- In7P3Sb4 in Imm2, No. 44, +1% [100] uniaxial strain: DFT (PBE) mean atomic volume 32.1 Å³ per atom
- HfZrTi2N4 in Pmmm: MACE-MPA-0 (machine-learned potential) mean atomic volume 10.9 Å³ per atom
- Ir2GaSb in P-6m2, No. 187: PET-MAD-S 1.6 (machine-learned potential) mean atomic volume 17.9 Å³ per atom
- HfSe2 in Pca21: PBE+D3(BJ) mean atomic volume 22.3 Å³ per atom
- ZrTiN2O in Cm, No. 8, -0.8% [100] uniaxial strain: DFT (PBEsol) mean atomic volume 10.8 Å³ per atom
- ZrTi2N3 in P-3m1, No. 164, -0.75% [0001] uniaxial strain: PET-OMAD-S (machine-learned potential) mean atomic volume 10.1 Å³ per atom
- L12 lanthanum tristannide in Pm-3m, No. 221: DFT (PBEsol) mean atomic volume 27.0 Å³ per atom; vs measured: volume = 27.34 Å³/atom (diffraction)
- Pb4AsTe2Br in P-1, No. 2, P-1-type ordering: PET-OMAD-S (machine-learned potential) mean atomic volume 31.7 Å³ per atom
- ZnTlGaO4 in R3m: DFT (PBEsol) mean atomic volume 12.3 Å³ per atom
- rock-salt LiCl in Fm-3m, +1.6% uniaxial strain along [001]: PET-OMat-S (machine-learned potential) mean atomic volume 17.1 Å³ per atom; vs measured: unstrained LiCl (Fm-3m): volume = 17.00 Å³/atom (diffraction)
- InGaO3 in Cm, No. 8: PBE+D4 mean atomic volume 14.9 Å³ per atom; vs measured: InGaO3 (P63/mmc): volume = 11.42 Å³/atom (diffraction)
- PtSn4 in Ccce, No. 68, ε_biax = -0.75% in the (001) plane: DFT (PBEsol) mean atomic volume 24.5 Å³ per atom; vs measured: unstrained PtSn4 (Ccce): volume = 23.39 Å³/atom (diffraction)
- WSTe in P6_3mc, No. 186, P3m1-type order, 40% pairs of dissimilar atoms: SevenNet-l3i5+D3(BJ) (machine-learned potential) mean atomic volume 20.7 Å³ per atom
- potassium hexachlorostannate in Fm-3m, No. 225, under 1 GPa: DFT (PBE) mean atomic volume 27.9 Å³ per atom; vs measured: K2SnCl6 (Fm-3m) at ambient pressure: volume = 27.64 Å³/atom (diffraction)
- ordered HgSe0.25Te0.75 in P-43m, No. 215, -1.2% [111] uniaxial strain: DFT (PBE) mean atomic volume 35.2 Å³ per atom
- In4Ga3AlN8 in Pm, No. 6, ε_biax = -1% in the (001) plane: DFT (PBE) mean atomic volume 13.5 Å³ per atom
- AuSn2Sb2 in C222, No. 21, -1.5% [100] uniaxial strain: r2SCAN meta-GGA mean atomic volume 26.3 Å³ per atom
- TiCo2NiSi2 in Pmn21: SevenNet-l3i5 (machine-learned potential) mean atomic volume 12.0 Å³ per atom
- Pb3Zr2TiO9 in Pm, No. 6, ε_biax = -0.8% in the (010) plane: MACE-MPA-0 (machine-learned potential) mean atomic volume 14.6 Å³ per atom
- titanium orthosilicate in I-4, No. 82, ε_biax = +0.5% in the (110) plane: rigid-ion Morse (force field) mean atomic volume 20.1 Å³ per atom
- Ge2ZrSnO6 in Fm-3m: DFT (PBE) mean atomic volume 13.9 Å³ per atom
- In2GaAlS6 in R3, No. 146, R3-type order, 50% pairs of dissimilar atoms: DFT (PBEsol) mean atomic volume 19.7 Å³ per atom
- WMoS2Te2 in P-6m2, No. 187: rev-vdW-DF2 mean atomic volume 21.3 Å³ per atom
- Ta3Mo2VC6 in Pm, No. 6: SevenNet-0 (machine-learned potential) mean atomic volume 10.7 Å³ per atom
- natisite-type lithium titanium silicate, ε_biax = +0.75% in the (001) plane: rigid-ion Morse (force field) (remark: doubtful: it relaxed to a cell whose proportions differ from the given one's by over 8%) mean atomic volume 9.8 Å³ per atom
- AlB3N2P2 in P3m1, at 1.5 GPa: PBE+D3(BJ) mean atomic volume 9.6 Å³ per atom
- AgInV2O6 in P4/mmm, No. 123, under 4 GPa: DFT (PBEsol) mean atomic volume 10.5 Å³ per atom
- Ce3ZrO8 in C2/m, -1.5% biaxial strain in the (100) plane: DFT (PBEsol) mean atomic volume 12.4 Å³ per atom
- Co3NiSi4 in R3, No. 146, ε_biax = -3% in the (0001) plane: GFN1-xTB (tight binding) mean atomic volume 11.5 Å³ per atom
- lithium thiogallate in R3m, No. 160: SevenNet-0 (machine-learned potential) mean atomic volume 20.7 Å³ per atom; vs measured: LiGaS2 (Pna21): volume = 19.90 Å³/atom (diffraction)
- bismuth phosphide in R3m, No. 160: PET-OMat-S (machine-learned potential) mean atomic volume 26.3 Å³ per atom
- Ba3GeSe4 in Pm-3m, No. 221: revPBE mean atomic volume 35.5 Å³ per atom